First-principles data

A sheet of ordered GaTe<sub>0.5</sub>Se<sub>0.5</sub> (space group #156) (1L nanosheet) was studied in PBEsol+D3(BJ) (remark: doubtful), where its conduction band minimum below the vacuum level equals 4.0 eV.
Au<sub>2</sub>O<sub>3</sub>(0 1 0) surface (space group #43) (thickness t = 12.8 Å) was studied in DFT (PBEsol), where its conduction band minimum below the vacuum level equals 6.3 eV.
Within DFT (PBE), the (010) surface of Sc3InN4 (space group P21/m) (8.1 Å film) is found to have a conduction band minimum below the vacuum level of 3.0 eV.
MgSiO<sub>3</sub> ilmenite(0001) surface (thickness t = 13.7 Å) was studied in RPBE+D3, where its conduction band minimum below the vacuum level equals 1.0 eV.
Within PBE0@PBE, CsCdBr<sub>3</sub>(10-10) surface (space group #194) (thickness t = 6.6 Å) is found to have a conduction band minimum below the vacuum level of 1.8 eV.
B3 AlSb(1 1 0) surface (thickness t = 10.9 Å) was studied in PBEsol+D3, where its conduction band minimum below the vacuum level equals 4.5 eV. When it is measured, the electron affinity is 3.6 eV (single crystal, (110) face, 300 K).
Within DFT (PBEsol), zinc-blende GaP(1 1 0) surface (space group #216) (thickness t = 5.8 Å) is found to have a conduction band minimum below the vacuum level of 5.1 eV. Measurements on the (110) surface of GaP (F-43m) find an electron affinity of 3.45 eV (single crystal, (110) face, cleaved surface, approximate preliminary value, photoemission).
Within PW91, beta-Si<sub>3</sub>N<sub>4</sub>(0001) surface (thickness t = 7.3 Å) is found to have a conduction band minimum below the vacuum level of 3.9 eV. Measurements on Si3N4 (amorphous) find an electron affinity of 2 eV.
Within DFT (r2SCAN), the (010) surface of PbSO3 (space group P21/m) (8.0 Å film) is found to have a conduction band minimum below the vacuum level of 3.3 eV.
Within DFT (PBE), ordered In<sub>0.5</sub>Ga<sub>0.5</sub>Sb(11-20) surface (space group #156) (thickness t = 9.1 Å) is found to have a conduction band minimum below the vacuum level of 3.8 eV.
Within DFT (PBE), the (010) surface of Ge5STe4 (space group Cm) (4.1 Å film) is found to have a conduction band minimum below the vacuum level of 4.0 eV.
Within HSE06@PBE, zinc-blende InP(1 1 0) surface (thickness t = 4.2 Å) is found to have a conduction band minimum below the vacuum level of 3.4 eV. When it is measured, the electron affinity is 4.4 eV ((110) face, derived from the photoelectric threshold).
Within revTPSS, ordered Cd<sub>0.4</sub>Zn<sub>0.6</sub>S<sub>0.6</sub>Se<sub>0.4</sub>(11-20) surface (space group #160) (thickness t = 4.0 Å) is found to have a conduction band minimum below the vacuum level of 3.3 eV.
Tellurium-site phosphorus in a sheet of PtTe<sub>2</sub> (dopant: P, 7.14%) was studied in DFT (r2SCAN), where its conduction band minimum below the vacuum level equals 4.6 eV.
Within HSE06@PBE, a (010) film of Ga<sub>2</sub>Se<sub>3</sub> (t ≈ 12 Å, outermost Se atoms replaced with Te) is found to have a conduction band minimum below the vacuum level of 3.7 eV.
A (100) film of ZnO (thickness: approx. 11 Å) was studied in HSEsol, where its conduction band minimum below the vacuum level equals 4.2 eV.